Computed values

1. MgBe2H6 (P21/c): hybrid DFT (HSE06) theoretical band gap 5.79 eV
2. Ge2TaSe4 (P3): r2SCAN+rVV10 formation energy -0.51 eV per atom
3. LaCF (C2/m): r2SCAN+rVV10 bulk modulus 96 GPa
4. PtMgSc3P5 (P-3m1): r2SCAN+rVV10 density 4.63 g/cm³, energy above competing phases 99 meV/atom, cohesive energy 5.08 eV/atom, states at Fermi level 0.17 per eV per atom
5. AlFe2Mn2B4 (Immm): DFT (PBEsol) volume 8.5 Å³ per atom
6. Ga2O (P21/c): DFT (r2SCAN) density 5.09 g/cm³, energy above competing phases 52 meV/atom, cohesive energy 3.97 eV/atom, states at Fermi level 0.07 per eV per atom; vs experiment: Ga2O (phase not stated): density = 4.77 g/cm³
7. TaGa2O3 (P2_1/m): DFT (r2SCAN) density 5.79 g/cm³, energy above competing phases 305 meV/atom, cohesive energy 5.48 eV/atom, states at Fermi level 0.12 per eV per atom
8. Ag4Ca3Si3 (Cmcm): DFT (r2SCAN) volume 20.5 Å³ per atom
9. Ga2O5Se (P-1): r2SCAN+rVV10 density 5.18 g/cm³, energy above competing phases 11 meV/atom, cohesive energy 4.50 eV/atom
10. Cr3Tb3Te4 (P4mm): DFT (r2SCAN) (remark: 4f levels left out) theoretical band gap 0.00 eV
11. VYSi (Pnma): DFT (r2SCAN) shear modulus 67 GPa, Young's modulus 162 GPa
12. AlMn3C (Pm-3m): DFT (r2SCAN) volume 12.4 Å³ per atom
13. Pd3NdH4 (P-42_1m): r2SCAN+rVV10 formation energy -0.45 eV per atom
14. CaTcSiO5 (C2/c): DFT (r2SCAN) bulk modulus 133 GPa
15. BaVSe4 (P31c): DFT (r2SCAN) density 5.31 g/cm³, energy above competing phases 5 meV/atom, cohesive energy 4.04 eV/atom
16. LaCr3As3 (C2/c): r2SCAN+rVV10 largest atomic moment 3.09 μB, magnetisation 0.00 T, size of the spin polarisation at Fermi level 0.00 %
17. Ni2O3 (Fdd2), double counting: following, bands: r2scan, kelvin: 600: r2SCAN+DMFT at 600 K, paramagnetic paramagnet's largest lasting local moment along one axis by DMFT 0.94 μB, largest instantaneous local moment along one axis by DMFT 1.35 μB
18. Sn6Rh2Ge (C2/m): DFT (r2SCAN) magnetic moment 0.00 μB per atom
19. WN (Pnma): DFT (r2SCAN) density 16.17 g/cm³, energy above competing phases 215 meV/atom, cohesive energy 6.64 eV/atom, states at Fermi level 0.35 per eV per atom; vs experiment: WN (phase not stated): density = 15940 kg/m³
20. Mg14AlCr3O6(CO3)14 (R3): DFT (r2SCAN) volume 9.4 Å³ per atom
21. Zr2Hf6C (P-3m1), spin-unpolarized: DFT (r2SCAN) density 11.31 g/cm³, cohesive energy 6.59 eV/atom, states at Fermi level 0.588 per eV per atom
22. La2NiMnO6 (R32): r2SCAN+U theoretical band gap 1.09 eV; vs experiment: La2NiMnO6 (P21/c): band gap = 1.4 eV
23. FeCuLa2O6 (Pmn2_1): r2SCAN+U formation energy -2.57 eV per atom
24. AlMgLaTe4 (I-4): DFT (r2SCAN) electronic permittivity by r2SCAN 8.34